Simulation summary

Task: estimate the r2SCAN+D3(BJ) result for monoclinic Se (selenium) (C2/c) (ε_biax = +1% in the (001) plane, all other strains zero).
Answer: electron effective mass 0.77 mₑ

Task: estimate the PBEsol+DMFT result for Ti6Sc2N (P-3m1).
Answer: highest long-lived on-site d-electron moment in the paramagnetic (PM) phase 0.180 μ_B, largest instantaneous d-shell magnetic moment 1.646 μ_B and effective mass enhancement 1.200

Q: What does MACE-MPA-0 (machine-learned potential) give for tetragonal Ta-W-Cr compound TaW4Cr4 (I4/mmm) (+1% biaxial strain parallel to (001))?
A: The total energy per atom referenced to zero strain is 4.484 meV per atom and the half-trace of the in-plane stress tensor (compression negative) is 4.921 GPa.

Task: estimate the r2SCAN+rVV10 result for monoclinic ZrNbSe4 (zirconium niobium selenide) (P2/m) (ε_[001] = -1.5%, uniaxial).
Answer: DOS near EF (about ±0.2 eV) 0.416 states/eV per atom, total energy per atom referenced to zero strain 2.130 meV per atom and uniaxial stress (tension positive) -1.847 GPa

Q: What does GW (G0W0@PBE) give for monoclinic hafnium dioxide (ε_biax = -2.25% in the (001) plane, all other strains zero)?
A: The calculated band gap is 5.7 eV.
Experiment gives unstrained HfO2 (monoclinic, P21/c) a band gap of 6.0 eV (approximate).

Task: estimate the DFT (PBEsol) result for In2AlSbAs2 (Imm2).
Answer: elastic Debye temperature θD 248.7 K

Q: What does DFT (r2SCAN) give for Mg2CrTaN4 (P2/m) (+1.5% uniaxial strain along [100], other dimensions held)?
A: The net magnetic moment μ is 0.0 μB per atom.

Q: What does MVS give for La2Ni4ZnTl3 (P-4m2)?
A: The DOS near EF (about ±0.2 eV) is 0.894 states/eV per atom.

Task: estimate the DFT (PBEsol) result for SrCuO2 (Cmcm) (+1% uniaxial strain along [010]) (remark: doubtful).
Answer: atomic volume 13 Å3/atom

Q: What does DFT (r2SCAN) give for tetragonal Ta-Ti-Mo-Pt compound Ta3TiMo2Pt2 (I4mm)?
A: The E_form is -0.5 eV/atom.

Q: What does DFT (PBEsol) give for SrPbHf2O6 (Imm2)?
A: The median photon energy of the optical transitions is 6.768 eV.

Q: What does rev-vdW-DF2 give for monoclinic Zr2VS4Te2 (Cm)?
A: The E_form is -1.2 eV/atom.

Task: estimate the hybrid DFT (HSE06) result for rhombohedral Au3NbSe3Te (R3m).
Answer: calculated band gap 1.4 eV

Q: What does PET-MAD-S 1.6 (machine-learned potential) give for YPdGa (P-62m)?
A: The atomic volume is 20 Å3/atom.

Q: What does DFT (r2SCAN) give for orthorhombic WSi2 (tungsten disilicide) (Pnma) (-1.6% biaxial strain parallel to (001))?
A: The maximum first-shell Si–neighbour separation r_max is 2.913 Å and the strain component in the direction normal to (001) is 0.690 %.

Q: What does HSE06+D3 give for tetragonal XeF4 (xenon tetrafluoride) (I4/m) (pressurized to 8 GPa)?
A: The volumetric change is -24.83 %.

Q: What does hybrid DFT (HSE06) give for cubic SrB6 (strontium hexaboride) (Pm-3m)?
A: The Poisson's ratio (Hill) is 0.194, the polycrystalline longitudinal sound velocity is 9.494 km/s, the transverse sound velocity vt of the polycrystalline aggregate is 5.849 km/s and the elastic Debye temperature θD is 878.6 K.
Experimentally, it has a Debye temperature of 889 K.

Task: estimate the DFT (LDA) result for AlB2-type CrB2 (P6/mmm) (+1% biaxial strain in the (0001) plane).
Answer: DOS near EF (about ±0.2 eV) 0.862 states/eV per atom, mean carrier speed at the Fermi energy 2.830 10⁵ m/s and maximum site-projected spin moment 0.000 μ_B
Experimentally, unstrained CrB2 (hexagonal C32 (AlB2-type), P6/mmm) has an ordered moment of 0.5 μB (single crystal, for Cr, neutron scattering).

Q: What does DFT (r2SCAN) give for tetragonal CaLaSe2 (calcium lanthanum selenide) (P4/mmm) (+0.75% biaxial strain parallel to (001))?
A: The atomic volume is 28 Å3/atom.

Q: What does LDA+SOC give for NpAl3 (Pm-3m) (+3% uniaxial strain along [110]) (remark: not the ground state)?
A: The DOS near EF (about ±0.2 eV) is 1.416 states/eV per atom, the maximum site-projected spin moment is 2.903 μ_B and the largest single-atom μ_orb (magnitude) is 3.042 μ_B.
Measurements on unstrained NpAl3 (Pm-3m) find an ordered moment of 1.3 μB (polycrystal, for Np, neutron diffraction and 237Np Mössbauer spectroscopy).

Q: What does DFT (PBEsol) give for CdSnF6 (R-3)?
A: The E_form is -2.4 eV/atom.

Q: What does hybrid DFT (HSE06) give for orthorhombic Mn-Fe-Pt-Pd compound MnFe4Pt3Pd4 (Pmmm) (+3% [100]/[010] shear strain) (remark: not the ground state)?
A: The DOS near EF (about ±0.4 eV) is 0.332 states/eV per atom, the spin polarization near the Fermi level is -31.35 % and the maximum site-projected spin moment is 4.245 μ_B.

Q: What does DFT (PBEsol) give for tetragonal Mn-Ni-Cd compound MnNi6Cd (P4/mmm) (at the lattice parameters of MnNi6Zn)?
A: The avg. NN distance rNN is 2.422 Å and the mean distance d_avg of the 12 nearest atoms from the Cd site is 2.521 Å.

Task: estimate the GFN1-xTB (tight binding) result for monoclinic Mo3S4Se2 (Cm) (pressurized to 6 GPa) (remark: doubtful).
Answer: electron effective mass 0.94 mₑ

Task: estimate the GFN1-xTB (tight binding) result for trigonal In6N5As (P31m) (ε_[11-20] = -0.8%, uniaxial).
Answer: atomic volume 18 Å3/atom

Task: estimate the PET-OMat-S (machine-learned potential) result for tetragonal La2PdPtGe2N2 (P-4m2).
Answer: compression modulus 121 GPa

Task: estimate the DFT (r2SCAN) result for tetragonal BaLaFe2O6 (barium lanthanum iron oxide) (P4/mmm).
Answer: unit-cell edge length a 3.927 Å, unit-cell parameter c 7.797 Å, mass density 6.683 g/cm3 and avg. NN distance rNN 2.108 Å

Task: estimate the r2SCAN+D3(BJ)-ATM result for monoclinic C6H18BGaO (P21/c) (pressurized to 1 GPa) (remark: doubtful: the cell isn't fully relaxed).
Answer: electron effective mass 0.89 mₑ

Q: What does DFT (r2SCAN) give for Pb3HgS4 (P4/mmm)?
A: The mass density is 7.763 g/cm3, the avg. NN distance rNN is 2.812 Å, the unit-cell edge length a is 4.183 Å, the unit-cell parameter c is 11.62 Å and the mean distance d_avg of the 6 nearest atoms from the S site is 2.940 Å.

Task: estimate the PET-OMat-S (machine-learned potential) result for tetragonal Ti-V-Mn compound TiV3Mn8 (P-4m2).
Answer: compression modulus 201 GPa

Task: estimate the MS-B86bl result for orthorhombic Ru-Pt compound Ru4Pt (Immm) (at the lattice parameters of Ru4Ni).
Answer: DOS near EF (about ±0.2 eV) 0.776 states/eV per atom

Task: estimate the DFT (r2SCAN) result for AgCuAu3Sn3 (P3m1) (+3% biaxial strain in the (10-10) plane, other dimensions held).
Answer: DOS near EF (about ±0.2 eV) 0.371 states/eV per atom and half-trace of the in-plane stress tensor (compression negative) 4.961 GPa